First-principles data

Within evGW@r2SCAN, orthorhombic Ge1 Mg1 P2 (Fdd2, No. 43) is found to have an energy at which optical absorption first reaches 10 per micrometre of 2.946 eV, a reflectivity R(λ = 589 nm) of 27.25 %, an optical constant n at 589 nm of 3.184, an extinction coefficient k at 589 nm of 0.000, an optical constant n at 193 nm of 1.977 and an extinction coefficient k at 193 nm of 2.578.
Be2Zn5Hg3Te10 (Pm) was studied in LC-ωPBE, where its energy at which optical absorption first reaches 10 per micrometre equals 6.595 eV, its reflectivity R(λ = 589 nm) equals 14.02 %, its optical constant n at 589 nm equals 2.197, its extinction coefficient k at 589 nm equals 0.000, its optical constant n at 193 nm equals 3.002 and its extinction coefficient k at 193 nm equals 0.036.
Bi3SbSeTe5 (Pm) was studied in rev-vdW-DF2, where its energy at which optical absorption first reaches 10 per micrometre equals 0.965 eV, its reflectivity R(λ = 589 nm) equals 73.75 %, its optical constant n at 589 nm equals 4.527, its extinction coefficient k at 589 nm equals 6.200, its optical constant n at 193 nm equals 1.689 and its extinction coefficient k at 193 nm equals 1.198.
Within DFT (PBEsol), orthorhombic Au2 S1 Se5 Th2 Tl2 (Amm2, No. 38) is found to have an energy at which optical absorption first reaches 10 per micrometre of 2.137 eV, a reflectivity R(λ = 589 nm) of 38.71 %, an optical constant n at 589 nm of 4.250, an extinction coefficient k at 589 nm of 0.415, an optical constant n at 193 nm of 1.810 and an extinction coefficient k at 193 nm of 1.882.
Yb2O2S (P-3m1) was studied in DFT (PBEsol), where its energy at which optical absorption first reaches 10 per micrometre equals 4.526 eV, its reflectivity R(λ = 589 nm) equals 17.65 %, its optical constant n at 589 nm equals 2.449, its extinction coefficient k at 589 nm equals 0.000, its optical constant n at 193 nm equals 3.053 and its extinction coefficient k at 193 nm equals 1.245.
Within LAK, orthorhombic Ag1 H4 Tl3 (Imm2, No. 44) is found to have an energy at which optical absorption first reaches 10 per micrometre of 1.943 eV, a reflectivity R(λ = 589 nm) of 41.88 %, an optical constant n at 589 nm of 4.395, an extinction coefficient k at 589 nm of 1.068, an optical constant n at 193 nm of 1.290 and an extinction coefficient k at 193 nm of 1.693.
Within mBEEF, monoclinic O6 Se2 Te1 (P21/c, No. 14) is found to have an energy at which optical absorption first reaches 10 per micrometre of 2.635 eV, a reflectivity R(λ = 589 nm) of 19.93 %, an optical constant n at 589 nm of 2.613, an extinction coefficient k at 589 nm of 0.002, an optical constant n at 193 nm of 1.881 and an extinction coefficient k at 193 nm of 1.061.
monoclinic Ir1 P2 (P21/c, No. 14) was studied in LC-ωPBE, where its energy at which optical absorption first reaches 10 per micrometre equals 6.809 eV, its reflectivity R(λ = 589 nm) equals 22.85 %, its optical constant n at 589 nm equals 2.832, its extinction coefficient k at 589 nm equals 0.000, its optical constant n at 193 nm equals 3.701 and its extinction coefficient k at 193 nm equals 0.000.
Within DFT (r2SCAN), SrYCuSTe2 (Cmcm) is found to have an energy at which optical absorption first reaches 10 per micrometre of 2.542 eV, a reflectivity R(λ = 589 nm) of 28.35 %, an optical constant n at 589 nm of 3.245, an extinction coefficient k at 589 nm of 0.309, an optical constant n at 193 nm of 2.039 and an extinction coefficient k at 193 nm of 1.941.
monoclinic La2 O12 W3 (C2/c, No. 15) was studied in B1WC, where its energy at which optical absorption first reaches 10 per micrometre equals 5.426 eV, its reflectivity R(λ = 589 nm) equals 11.55 %, its optical constant n at 589 nm equals 2.030, its extinction coefficient k at 589 nm equals 0.000, its optical constant n at 193 nm equals 2.669 and its extinction coefficient k at 193 nm equals 0.950.
CsLiGeF6 (C2) was studied in DD-r2SCANH, where its energy at which optical absorption first reaches 10 per micrometre equals 12.89 eV, its reflectivity R(λ = 589 nm) equals 1.885 %, its optical constant n at 589 nm equals 1.318, its extinction coefficient k at 589 nm equals 0.000, its optical constant n at 193 nm equals 1.348 and its extinction coefficient k at 193 nm equals 0.000.
orthorhombic Ag1 Cs1 Na2 O2 (Fmmm, No. 69) was studied in DFT (r2SCAN), where its energy at which optical absorption first reaches 10 per micrometre equals 3.260 eV, its reflectivity R(λ = 589 nm) equals 13.26 %, its optical constant n at 589 nm equals 2.145, its extinction coefficient k at 589 nm equals 0.000, its optical constant n at 193 nm equals 1.097 and its extinction coefficient k at 193 nm equals 1.324.
Within GW (G0W0 from HSE06), monoclinic Ge4 S1 Se1 Te2 (Cm, No. 8) (remark: doubtful) is found to have an energy at which optical absorption first reaches 10 per micrometre of 0.812 eV, a reflectivity R(λ = 589 nm) of 69.86 %, an optical constant n at 589 nm of 4.219, an extinction coefficient k at 589 nm of 5.362, an optical constant n at 193 nm of 1.187 and an extinction coefficient k at 193 nm of 2.284.
Within DFT (PBEsol), monoclinic As6 B1 Ga5 (Pm, No. 6) is found to have an energy at which optical absorption first reaches 10 per micrometre of 1.825 eV, a reflectivity R(λ = 589 nm) of 41.76 %, an optical constant n at 589 nm of 4.440, an extinction coefficient k at 589 nm of 0.950, an optical constant n at 193 nm of 1.168 and an extinction coefficient k at 193 nm of 2.664.
Within DFT (r2SCAN), rhombohedral Bi3 Ir4 Sb1 Se4 (R3, No. 146) is found to have an energy at which optical absorption first reaches 10 per micrometre of 1.496 eV, a reflectivity R(λ = 589 nm) of 53.09 %, an optical constant n at 589 nm of 5.013, an extinction coefficient k at 589 nm of 2.567, an optical constant n at 193 nm of 1.646 and an extinction coefficient k at 193 nm of 2.465.
monoclinic Ag2 Al1 B1 S4 (C2, No. 5) was studied in DSH, where its energy at which optical absorption first reaches 10 per micrometre equals 4.548 eV, its reflectivity R(λ = 589 nm) equals 18.83 %, its optical constant n at 589 nm equals 2.533, its extinction coefficient k at 589 nm equals 0.000, its optical constant n at 193 nm equals 2.917 and its extinction coefficient k at 193 nm equals 1.585.
When Al2 Ga1 N3 (alloy, P63mc) is measured, the refractive index is 2.211 (film, along c, prism coupling at 632.8 nm). monoclinic Al2 Ga1 N3 (Cc, No. 9) was studied in DFT (r2SCAN), where its energy at which optical absorption first reaches 10 per micrometre equals 5.074 eV, its reflectivity R(λ = 589 nm) equals 13.83 %, its optical constant n at 589 nm equals 2.184, its extinction coefficient k at 589 nm equals 0.000, its optical constant n at 193 nm equals 2.914 and its extinction coefficient k at 193 nm equals 0.642.
When ZrO2 (phase not stated) is measured, the refractive index is 2.19 (average index). Within rMS-RPBEl, orthorhombic-II ZrO2 is found to have an energy at which optical absorption first reaches 10 per micrometre of 4.825 eV, a reflectivity R(λ = 589 nm) of 18.53 %, an optical constant n at 589 nm of 2.512, an extinction coefficient k at 589 nm of 0.000, an optical constant n at 193 nm of 3.312 and an extinction coefficient k at 193 nm of 1.255.
monoclinic Al1 Bi1 Nb1 O8 Ta1 (P2, No. 3) was studied in DFT (PBEsol), where its energy at which optical absorption first reaches 10 per micrometre equals 3.106 eV, its reflectivity R(λ = 589 nm) equals 21.03 %, its optical constant n at 589 nm equals 2.694, its extinction coefficient k at 589 nm equals 0.000, its optical constant n at 193 nm equals 2.090 and its extinction coefficient k at 193 nm equals 1.408.
orthorhombic In1 Li1 Mg2 Se4 (Ama2, No. 40) was studied in hybrid DFT (HSE06), where its energy at which optical absorption first reaches 10 per micrometre equals 3.542 eV, its reflectivity R(λ = 589 nm) equals 16.16 %, its optical constant n at 589 nm equals 2.344, its extinction coefficient k at 589 nm equals 0.001, its optical constant n at 193 nm equals 2.661 and its extinction coefficient k at 193 nm equals 1.490.
Within SCAN, monoclinic Cs2 O4 Rb2 Rh1 (Cm, No. 8) is found to have an energy at which optical absorption first reaches 10 per micrometre of 2.010 eV, a reflectivity R(λ = 589 nm) of 23.71 %, an optical constant n at 589 nm of 2.690, an extinction coefficient k at 589 nm of 0.699, an optical constant n at 193 nm of 1.907 and an extinction coefficient k at 193 nm of 0.857.
Within TASK, bismuth on the silicon site (6-fold site) in benitoite-type BaSi4O9 (1-in-8 replacement) is found to have an energy at which optical absorption first reaches 10 per micrometre of 6.603 eV, a reflectivity R(λ = 589 nm) of 7.027 %, an optical constant n at 589 nm of 1.714, an extinction coefficient k at 589 nm of 0.094, an optical constant n at 193 nm of 1.767 and an extinction coefficient k at 193 nm of 0.111.
Within hybrid DFT (HSE06), tetragonal B2 Ba2 N6 Pb1 Sr3 (I4mm, No. 107) is found to have an energy at which optical absorption first reaches 10 per micrometre of 2.804 eV, a reflectivity R(λ = 589 nm) of 18.92 %, an optical constant n at 589 nm of 2.526, an extinction coefficient k at 589 nm of 0.171, an optical constant n at 193 nm of 2.120 and an extinction coefficient k at 193 nm of 1.212.
Sr2TeSe5 (Cmm2) was studied in hybrid DFT (HSE06), where its energy at which optical absorption first reaches 10 per micrometre equals 2.623 eV, its reflectivity R(λ = 589 nm) equals 29.10 %, its optical constant n at 589 nm equals 3.342, its extinction coefficient k at 589 nm equals 0.056, its optical constant n at 193 nm equals 1.903 and its extinction coefficient k at 193 nm equals 1.744.
Within M05, triclinic Au4 Ge1 O6 Si1 (P1, No. 1) is found to have an energy at which optical absorption first reaches 10 per micrometre of 4.649 eV, a reflectivity R(λ = 589 nm) of 13.34 %, an optical constant n at 589 nm of 2.151, an extinction coefficient k at 589 nm of 0.000, an optical constant n at 193 nm of 2.366 and an extinction coefficient k at 193 nm of 1.081.
MgYGaS4 (Imma) was studied in DFT (r2SCAN), where its energy at which optical absorption first reaches 10 per micrometre equals 3.189 eV, its reflectivity R(λ = 589 nm) equals 20.36 %, its optical constant n at 589 nm equals 2.644, its extinction coefficient k at 589 nm equals 0.038, its optical constant n at 193 nm equals 2.603 and its extinction coefficient k at 193 nm equals 1.484.
tetragonal Cr1 O6 Sc2 (I-42m, No. 121) was studied in DFT (r2SCAN), where its energy at which optical absorption first reaches 10 per micrometre equals 2.699 eV, its reflectivity R(λ = 589 nm) equals 21.82 %, its optical constant n at 589 nm equals 2.753, its extinction coefficient k at 589 nm equals 0.000, its optical constant n at 193 nm equals 2.240 and its extinction coefficient k at 193 nm equals 0.920.
Sn substituting for Si in chalcopyrite ZnSiAs2 (I-42d) (1 in 8) was studied in DFT (r2SCAN), where its energy at which optical absorption first reaches 10 per micrometre equals 2.235 eV, its reflectivity R(λ = 589 nm) equals 38.43 %, its optical constant n at 589 nm equals 4.246, its extinction coefficient k at 589 nm equals 0.259, its optical constant n at 193 nm equals 1.465 and its extinction coefficient k at 193 nm equals 2.579.
Experimentally, AlN (P63mc) has a refractive index of 2.15 (at 413.3 nm). Within hybrid DFT (HSE06), wurtzite AlN (P63mc, No. 186) is found to have an energy at which optical absorption first reaches 10 per micrometre of 6.739 eV, a reflectivity R(λ = 589 nm) of 11.27 %, an optical constant n at 589 nm of 2.011, an extinction coefficient k at 589 nm of 0.000, an optical constant n at 193 nm of 2.494 and an extinction coefficient k at 193 nm of 0.124.
Within r2SCAN+rVV10, monoclinic Ag4 Ge1 Hg2 S8 Si1 (Pm, No. 6) is found to have an energy at which optical absorption first reaches 10 per micrometre of 2.384 eV, a reflectivity R(λ = 589 nm) of 24.52 %, an optical constant n at 589 nm of 2.932, an extinction coefficient k at 589 nm of 0.278, an optical constant n at 193 nm of 2.151 and an extinction coefficient k at 193 nm of 1.482.
Within r2SCAN+D3(BJ), monoclinic Al2 Ga2 S2 Se1 Te1 (Cm, No. 8) is found to have an energy at which optical absorption first reaches 10 per micrometre of 2.971 eV, a reflectivity R(λ = 589 nm) of 23.90 %, an optical constant n at 589 nm of 2.912, an extinction coefficient k at 589 nm of 0.045, an optical constant n at 193 nm of 1.964 and an extinction coefficient k at 193 nm of 2.500.
SnGe2C4Si (I-4) was studied in DFT (r2SCAN), where its energy at which optical absorption first reaches 10 per micrometre equals 3.981 eV, its reflectivity R(λ = 589 nm) equals 24.13 %, its optical constant n at 589 nm equals 2.931, its extinction coefficient k at 589 nm equals 0.006, its optical constant n at 193 nm equals 3.465 and its extinction coefficient k at 193 nm equals 2.877.